[r2SCAN+rVV10] SbAs (Pnma): theoretical band-gap energy = 0.0 eV; vs experiment: SbAs (R3m): band gap 0 eV (metallic, no gap)
[r2SCAN] tetragonal Nb5Co3 (P4/mmm, no. 123): total magnetic moment per atom = 0.6 μB per atom
[HSE06] trigonal MoAgAsS (P3m1, no. 156): theoretical band-gap energy = 0.6 eV
[r2SCAN] tetragonal CsPtAg (P42/mmc, no. 131): crystallographic density Dx = 6.07 g/cm^3, ΔE vs. competing phases = 689 meV/atom, atomisation energy per atom = 2.53 eV/atom, electronic DOS g(EF) = 0.93 per eV per atom
[r2SCAN+rVV10] SiTe3 (P21/c): theoretical smallest direct gap = 0.76 eV
[r2SCAN] AgRhTe2 (R3m): average volume per atom = 25 Å³/atom
[r2SCAN+U] Fe7RuO12 (R3) (remark: the magnetic order is undecided): total magnetic moment per atom = 0.2 μB per atom
[r2SCAN] Cd2Sc2O5 (P-3): E_f = -2.6 eV/atom
[r2SCAN] tetragonal ZrTa5C2 (P4mm, no. 99): average volume per atom = 15 Å³/atom
[a test of r2SCAN+U's magnetic order (no splitting calculated)] triclinic MgTi14O25 (P1, no. 1) (remark: not an altermagnet, but too close in energy to one to be ranked): HSE06 mean altermagnetic band splitting = 0.000 eV
[r2SCAN] orthorhombic Nb2Mn4Ga3C3 (Cmcm, no. 63): total magnetic moment per atom = 0.9 μB per atom
[r2SCAN] tetragonal Tb13Cr3Ge2Te12 (P4mm, no. 99) (remark: 4f moments left out): resultant moment per magnetic site with spin orientations relaxed = 1.34 μ_B, net magnetization μ₀M with unconstrained spin directions = 0.06 T
[r2SCAN] trigonal BaTiIrO6 (P312, no. 149) (remark: the magnetic order is undecided): maximum atomic magnetic moment μ_max = 1.15 μ_B, volume magnetization μ0M = 0.00 T
[r2SCAN+rVV10] NbVO4F2 (P1): theoretical band-gap energy = 2.2 eV
[PBEsol+DMFT at 600 K with a fixed double counting, paramagnetic] trigonal V2Mn3Ga (P-3m1, no. 164), double counting: fixed, bands: pbesol, kelvin: 600: paramagnetic DMFT band gap = 0.0 eV, m*/m_band (DMFT) = 2.16, DMFT Sommerfeld coefficient Cel/T per formula unit = 33.7 mJ/(mol K²), largest screened local moment along one axis from paramagnetic DMFT = 1.29 μ_B, largest DMFT instantaneous on-site magnetic moment (z component) = 2.39 μ_B
[isotropic Eliashberg theory in r2SCAN] tetragonal MoB (I41/amd, no. 141): r2SCAN-based critical temperature within the isotropic Migdal–Eliashberg formalism = 0.7 K